First-principles data

Pr$_{10}$Ge$_{6}$O$_{27}$ (space group P1) / HSE06 hybrid DFT (remark: 4f levels left out) / computed least direct gap: 5.18 eV
ferroelectric TaLiO$_{3}$ (space group R3c) / HSE06 hybrid DFT / computed least direct gap: 5.46 eV [lab value: smallest direct gap 4.9 eV (298 K)]
α-GaCuO$_{2}$ / HSE06 hybrid DFT / computed least direct gap: 3.82 eV [lab value: GaCuO2 (Pna21): band gap 1.47 eV (powder, diffuse reflectance absorption edge)]
Cs$_{2}$HgRuC$_{6}$N$_{6}$ (space group Fm-3m) / HSE06 hybrid DFT / computed least direct gap: 5.55 eV / computed band gap with spin-orbit coupling: 5.39 eV
InLa$_{3}$Se$_{6}$ (space group P2$_{1}$2$_{1}$2) / HSE06 hybrid DFT / computed least direct gap: 1.42 eV
CaBe2P2 (space group P-3m1) / HSE06 hybrid DFT / computed least direct gap: 2.18 eV
ErRbS$_{2}$ (space group R-3m) / r2SCAN meta-GGA (remark: 4f levels left out) / computed least direct gap: 3.43 eV
Ti$_{6}$Mg$_{22}$O$_{27}$ (space group R-3m) / HSE06 hybrid DFT / computed least direct gap: 0.41 eV
SiTe$_{2}$ (space group R3) / HSE06 hybrid DFT / computed least direct gap: 2.15 eV
rhombohedral BaTaF6 (barium tantalum fluoride) (space group R-3, no. 148) / HSE06 hybrid DFT / computed least direct gap: 2.36 eV / computed band gap with spin-orbit coupling: 2.24 eV
RbNbMo2Se6 (space group P-62m) / HSE06 hybrid DFT / computed least direct gap: 1.41 eV
BiLiO$_{3}$ (space group R3c) / HSE06 hybrid DFT / computed least direct gap: 2.01 eV [lab value: BiLiO3 (Pccn): optical gap 1.7 eV (diffuse reflectance)]
RhAsSe (space group R3) / HSE06 hybrid DFT / computed least direct gap: 1.54 eV / computed band gap with spin-orbit coupling: 1.09 eV
Ni$_{4}$GeO$_{6}$ (space group Pmma) / HSE06 hybrid DFT / computed least direct gap: 2.89 eV / density: 6.18 g/cm³ / energy above competing phases: 48 meV/atom
AgO (space group I4$_{1}$/a) / HSE06 hybrid DFT / computed least direct gap: 1.13 eV / computed band gap with spin-orbit coupling: 0.92 eV [lab value: AgO (monoclinic, P21/c): band gap 0.7 eV]
BiAsSe$_{3}$ (space group P2$_{1}$/c) / HSE06 hybrid DFT / computed least direct gap: 1.76 eV / computed band gap with spin-orbit coupling: 1.32 eV
Ti$_{2}$HfO$_{6}$ (space group P321) / HSE06 hybrid DFT / computed least direct gap: 4.48 eV
Ga$_{2}$Cu$_{2}$Si$_{3}$P$_{4}$S$_{4}$ (space group P-4) / HSE06 hybrid DFT / computed least direct gap: 2.09 eV / density: 3.50 g/cm³ / energy above competing phases: 44 meV/atom
tetragonal garnet CaGeO$_{3}$ / HSE06 hybrid DFT / computed least direct gap: 4.65 eV / computed band gap with spin-orbit coupling: 4.58 eV
Pb2Sb3O9Cl (space group R-3) / HSE06+D3 / computed least direct gap: 3.99 eV / computed band gap with spin-orbit coupling: 3.43 eV / density: 6.52 g/cm³ / energy above competing phases: 21 meV/atom
MgLaSrAsO$_{6}$ (space group R3) / HSE06 hybrid DFT / computed least direct gap: 5.24 eV / computed band gap with spin-orbit coupling: 5.15 eV
BeSiP2 (space group Pna21) / HSE06 hybrid DFT / computed least direct gap: 2.06 eV
tetragonal TiPbO$_{3}$ / HSE06 hybrid DFT / computed least direct gap: 3.98 eV / computed band gap with spin-orbit coupling: 3.04 eV
YSbI$_{6}$ (space group R3) / HSE06 hybrid DFT / computed least direct gap: 3.29 eV / computed band gap with spin-orbit coupling: 2.82 eV
Ta$_{2}$LaNaO$_{7}$ (space group Cmc2$_{1}$) / HSE06 hybrid DFT / computed least direct gap: 4.84 eV
Cr$_{2}$MgO$_{7}$ (space group R-3m) / HSE06 hybrid DFT / computed least direct gap: 3.65 eV
CdLi$_{2}$GeSe$_{2}$S$_{2}$ (space group Pmn2$_{1}$) / HSE06+D3 / computed least direct gap: 3.15 eV / computed band gap with spin-orbit coupling: 3.08 eV / density: 4.02 g/cm³ / energy above competing phases: -5 meV/atom
thiospinel Co$_{2}$ZnS$_{4}$ / HSE06 hybrid DFT / computed least direct gap: 2.49 eV
BiAsO$_{3}$ (space group P2$_{1}$2$_{1}$2) / r2SCAN meta-GGA / computed least direct gap: 2.67 eV
Ho2MgGeO6 (space group P21/c) / HSE06 hybrid DFT (remark: 4f levels left out) / computed least direct gap: 6.71 eV
SrLaMnAlO6 (space group P4/nmm) / HSE06 hybrid DFT / computed least direct gap: 3.27 eV
Al$_{3}$AgAsPS$_{2}$ (space group Pmc2$_{1}$) / HSE06 hybrid DFT / computed least direct gap: 2.72 eV